1. Ta2Nb2CN3 (I4/mmm), at 10 GPa: DFT (r2SCAN) a-axis length 4.380 Å, cell length c 8.782 Å, crystallographic density Dx 11.86 g/cm³, ⟨dNN⟩ 2.173 Å, min. Ta–1NN distance 2.190 Å, longest Ta–X distance (X = first-shell neighbor) 2.195 Å
2. Al1 Ga1 Sb2 (No. 115): DFT-PBE volume per atom 30.1 Å3/atom
3. Cd1 Mg1 O2 (No. 99), in the MgGeO2 lattice: rev-vdW-DF2 D(E) averaged from about 0.2 eV below to about 0.2 eV above EF 0.251 states/eV per atom, Fermi velocity averaged over the Fermi surface 3.507 10⁵ m/s
4. Cd2 S3 Zn1 (No. 5), biaxially strained by +1% in the (001) plane: PET-OMat-S+D3(BJ) (machine-learned potential) volume per atom 23.3 Å3/atom
5. zinc-blende CdTe (No. 216): DFT-PBE volume per atom 36.3 Å3/atom [experiment: volume = 34.01 Å³/atom (diffraction)]
6. Hf1 Se4 Ti1 (No. 65), +4.5% strain along [100], no Poisson relaxation: DFT (LDA) D(E) averaged from about 0.2 eV below to about 0.2 eV above EF 0.146 states/eV per atom, strain energy Es 24.58 meV/atom, applied uniaxial stress (σ > 0 for tension) 7.046 GPa
7. δ2-MoN: DFT (LDA) D(E) averaged from about 0.2 eV below to about 0.2 eV above EF 0.457 states/eV per atom, Fermi velocity averaged over the Fermi surface 7.197 10⁵ m/s
8. Hf3InN4 (Pm-3m): DFT-PBE D(E) averaged from about 0.2 eV below to about 0.2 eV above EF 0.278 states/eV per atom, isotropic shear modulus μ (Hill approximation) 108.5 GPa, modulus of elasticity (Hill average) 279.9 GPa, elastic stiffness c11 428.8 GPa, elastic stiffness c12 118.3 GPa, elastic stiffness c44 85.11 GPa
9. α-cristobalite GeO2 (P41212), +1.2% biaxial strain in the (001) plane: DFT-PBEsol strain energy Es 0.254 meV/atom, average of the two in-plane principal stresses (tension taken as positive) 0.521 GPa
10. Hf1 S4 Sn1 (No. 166): DFT-PBE volume per atom 22.4 Å3/atom
11. C1 O4 Ti1 (No. 216): AM05 volume per atom 16.4 Å3/atom
12. wurtzite BAs (P63mc): DFT-PBE frequency of the lowest Γ-point optical mode (negative values denote imaginary frequencies) 132.9 cm⁻¹, average ε∞ 9.681